{"formula": "zinc-blende AlP", "case": "(110) facet, 13.6-Å-thick slab", "experiment": "bulk AlP (F-43m): band gap 2.5 eV", "xc": "PBE0@PBE", "calculated E_gap [eV]": 2.36}
{"formula": "ordered Mg0.5Cd0.5F2", "sg": "No. 65", "case": "neutral vacancy on the cadmium sublattice (V(Cd)), biaxially strained by +1.5% in the (010) plane (tetragonal {110}), cell of 24 atoms, relative to the elemental phases", "xc": "GGA-PBEsol", "remark": "doubtful", "E_form [eV]": 8.00}